Simulation summary

SnMgN₂ (Pmc2₁) was studied in HSE06, where its V/N equals 13.8 Å³ per atom.
Within r2SCAN+rVV10, BaGeSb (Cmcm) is found to have a crystallographic density Dx of 5.71 g/cm3, an E_compound − E_competing phases of 161 meV atom⁻¹, an atomization energy per atom of 3.68 eV atom⁻¹ and a total density of states (TDOS) at EF of 0.68 per eV per atom.
GdAgCs₂Br₆ (Fm3̄m) was studied in r2SCAN (remark: the magnetic order is undecided), where its maximum local magnetic moment equals 6.97 μ_B, its magnetization equals 0.23 T and its min(E_non-FM) − EFM equals 0.0 meV per magnetic atom.
Within PBE, RhMnSi (Pnma) is found to have a maximum local magnetic moment of 3.31 μ_B, a magnetization of 0.98 T, an absolute DOS spin polarization at EF of 33 % and a min(E_non-FM) − EFM of 5 meV per magnetic atom.
Within HSE06, Mg₂NCl (R3̄m) is found to have a theoretical Eg^dir of 3.67 eV and a crystallographic density Dx of 2.92 g/cm3.
Within r2SCAN, Sn₂IF₃ (Cmcm) is found to have a crystallographic density Dx of 5.06 g/cm3, an E_compound − E_competing phases of -6 meV atom⁻¹ and an atomization energy per atom of 3.68 eV atom⁻¹.
Within r2SCAN, Be₇B₂Se₁₀ (C2) is found to have a magnetic moment per atom of 0.00 μB/atom.
Within r2SCAN, Na3CoO4 (P-1) is found to have a V/N of 13.1 Å³ per atom.
RbPO3 (P21) was studied in PBE, where its V/N equals 19.6 Å³ per atom. In the lab, RbPO3 (P21/c) shows a volume of 16.50 Å³/atom (diffraction).
Within r2SCAN, TiO₂ (Pmmn) is found to have a crystallographic density Dx of 3.86 g/cm3 and an atomization energy per atom of 6.72 eV atom⁻¹. In the lab, TiO2 (phase not stated) shows a cohesive energy of 6.45 eV per atom (heats of formation). In the lab, TiO2 (α) shows a density of 4.14 g/cm³.
Within r2SCAN+rVV10, Li2Mn2AlP3 (Imm2) is found to have a magnetic moment per atom of 0.00 μB/atom.
Within HSE06, Sn2P2S6 (Pc) is found to have a theoretical Eg of 3.03 eV.
Os₂Eu (Fd3̄m) was studied in r2SCAN, where its magnetic moment per atom equals 1.82 μB/atom.
GaCrV2O6 (P1) was studied in r2SCAN+U, where its magnetic moment per atom equals 0.00 μB/atom.
Within r2SCAN+rVV10, ReTlCl₆ (C2/c) is found to have an E_f of -1.01 eV atom⁻¹.
Within r2SCAN, Mn₄MgCs₂Sb₄ (Amm2) is found to have a maximum local magnetic moment of 4.10 μ_B, a magnetization of 0.00 T, an absolute DOS spin polarization at EF of 0.0 % and a min(E_non-FM) − EFM of -252 meV per magnetic atom.
Pb3EuS4 (Cmmm) was studied in r2SCAN+rVV10, where its V/N equals 26.1 Å³ per atom.
Within r2SCAN+rVV10, stannite HgCu₂SiTe₄ (I4̄2m) is found to have an E_f of -0.13 eV atom⁻¹.
Within r2SCAN, HfTaTc2 (Fm-3m) is found to have a crystallographic density Dx of 13.98 g/cm3, an E_compound − E_competing phases of 6 meV atom⁻¹, an atomization energy per atom of 7.27 eV atom⁻¹ and a total density of states (TDOS) at EF of 0.78 per eV per atom.
Within HSE06+D3, SrMg2Br6 (R-3) is found to have a magnetic moment per atom of 0.00 μB/atom.
CoNaKO₃ (Cmcm) was studied in r2SCAN+U, where its crystallographic density Dx equals 3.42 g/cm3.
Within r2SCAN+rVV10, PdTl₂Br₅Cl (Cm) is found to have an E_f of -0.69 eV atom⁻¹.
PdMnK₂Br₆ (P2₁/c) was studied in r2SCAN+U+rVV10, where its E_f equals -1.27 eV atom⁻¹.
Within r2SCAN+U, RuCoO₃ (R3̄) is found to have a maximum local magnetic moment of 2.47 μ_B, a magnetization of 0.22 T, an absolute DOS spin polarization at EF of 100 % and a min(E_non-FM) − EFM of -111 meV per magnetic atom.
Within r2SCAN, Sn₅Pt₅Zr₂Th₃ (R3m) is found to have an E_f of -1.14 eV atom⁻¹.
Within r2SCANh, AlMg₂CuSe₄ (I4̄) is found to have a magnetic moment per atom of 0.00 μB/atom.
Within r2SCAN, Sn₃Pt₂La₃ (Cmcm) is found to have a crystallographic density Dx of 8.88 g/cm3, an E_compound − E_competing phases of 180 meV atom⁻¹, an atomization energy per atom of 5.04 eV atom⁻¹ and a total density of states (TDOS) at EF of 0.72 per eV per atom.
Within HSE06, AuNa₃Se₂ (R3̄c) is found to have a theoretical Eg of 2.88 eV.
Within PBE, TaAlO₄ (Cmmm) is found to have an E_f of -2.86 eV atom⁻¹.
Within r2SCAN+rVV10, TiBr₂F (P4₂/mmc) is found to have an E_f of -2.21 eV atom⁻¹.
Within r2SCAN+U, FeOF (P6̄m2) is found to have a V/N of 12.3 Å³ per atom.
Within HSE06, Be₂B₂PN₅ (C2) is found to have a theoretical Eg of 4.89 eV.